{"formula": "CsCl-type LiPd", "sg": "Pm-3m", "xc": "DFT-r2SCAN", "volume [A^3/atom]": 13.1, "observed": "volume = 13.31 Å³/atom (diffraction)"}
{"formula": "double perovskite Ba2CaWO6", "sg": "Fm-3m", "case": "(001) biaxial strain, ε = +1.6%", "xc": "DFT-PBEsol", "volume [A^3/atom]": 15.1, "observed": "unstrained Ba2CaWO6 (I4/m): volume = 14.76 Å³/atom (diffraction)"}